Computed values

With GGA-PBEsol, we obtain for Ru4Ga [I4/m] a DOS within ~0.4 eV of E$_F$ of 1.171 states/eV per atom.
With vdW-DF-cx, we obtain for the (111) surface plane of cubic YGa$_3$ [Pm-3m] (14.6 Å thick layer) (remark: doubtful: it includes the strain energy of another functional's geometry) a γ$_{surf}$ of 1.15 J/m².
Calculations on Se substituting for Mo in wolframite-type NiMoO4 [P2/c] (1 in 4) with HSE (remark: not the ground state) yield a theoretical widest band gap in the vicinity of the Fermi level of 2.892 eV, a theoretical HOMO-LUMO gap of 2.892 eV, a total magnetization of the cell of 8 μB and a largest atomic spin magnetic moment of 1.748 μB. Experiment gives undoped NiMoO4 (P2/c) a band gap of 1.7 eV (polycrystal, 295 K, optical reflectance edge).
With HSE03, we obtain for C40 TiSi2 [P6222] a theoretical energy band gap of 0.00 eV. When TiSi2 (face-centred orthorhombic, Fddd) is measured, the band gap is 0 eV (a metal, no gap).